Simulation summary

Compound & Space group & Method & Formation enthalpy [eV per atom] & measured \\
\hline
La2NSeF & I-4m2 & DFT-r2SCAN & -2.66 & - \\
ZnAl2S4 & R-3m & DFT-r2SCAN & -1.10 & - \\
BaCd₂Sb₂ & P3̄m1, no. 164 & r2SCAN+rVV10 & -0.68 & - \\
BiSeCl & Pnma & r2SCAN+rVV10 & -0.79 & - \\
PRhSc & Pnma, no. 62 & r2SCAN+rVV10 & -1.41 & - \\
ClOSb & P2₁/m, no. 11 & r2SCAN+rVV10 & -1.32 & ClOSb (P21/c): formation enthalpy = -374 kJ/mol, or -1.292 eV per atom \\
Cl₂InNO₂ & C2/c, no. 15 & rev-vdW-DF2 & -0.82 & - \\
B₂O₅Ti & C2, no. 5 & r2SCAN+rVV10 & -2.73 & - \\
Al₂Cl₆Mg & R3̄, no. 148 & DFT-r2SCAN & -1.72 & - \\
YMgZn2 & Fm-3m & DFT-r2SCAN & -0.36 & - \\
Ni₆Pb₅TlZr₆ & C222, no. 21 & DFT-r2SCAN & -0.44 & - \\
Cr₂N₃V & P6̄2m, no. 189 & DFT-r2SCAN & -0.79 & - \\
ClNO₃ & P2₁/m, no. 11 & vdW-DF3-opt2 & -0.22 & - \\
AuSe₂ & Pa3̄, no. 205 & DFT-r2SCAN & 0.04 & - \\
Bi2InS4Cl & C2/m & optB86b-vdW & -0.64 & - \\
C₃O₂Ti₅ & R3̄m, no. 166 & r2SCAN+rVV10 & -1.81 & - \\
HfTiB2 & P21/m & DFT-r2SCAN & -0.79 & - \\
B₂LaPd₇ & P6̄m2, no. 187 & DFT-r2SCAN & -0.31 & - \\
AgGaHg₂Te₄ & Pm, no. 6 & HSE06+D3 & -0.22 & - \\
BaO₁₁Ta₂V₂ & Cm, no. 8 & DFT-r2SCAN & -2.99 & - \\
AcKPo₂ & P3m1, no. 156 & r2SCAN+rVV10 & -1.39 & - \\
AuO₂Sc & R3̄m, no. 166 & r2SCAN+rVV10 & -2.46 & - \\
CrF₅Li₂ & C2/m, no. 12 & r2SCAN+U & -3.07 & - \\
Na6H2TeS & I-42m & r2SCAN+rVV10 & -0.80 & - \\
Mg2Pt2Sn & P-3m1 & DFT-r2SCAN & -0.70 & - \\
PbPdSb & F4̄3m, no. 216 & DFT-r2SCAN & -0.23 & - \\
LiMgPd2Sb2 & P-4m2 & DFT-PBE & -0.58 & - \\
Cl₃Li₆N & R3̄, no. 148 & r2SCAN+D4 & -1.43 & - \\
B₄GaTa₃ & P6̄m2, no. 187 & DFT-r2SCAN & -0.66 & - \\
PdTe2 & P-3m1 & DFT-r2SCAN & -0.33 & formation enthalpy = -75.75 kJ/mol, or -0.2617 eV/atom (298.15 K, solution calorimetry) \\
Mg₃Se₈ & R3̄, no. 148 & DFT-r2SCAN & -0.67 & - \\
As₄CdHgSi₂ & I4̄, no. 82 & DFT-HSE06 & -0.12 & - \\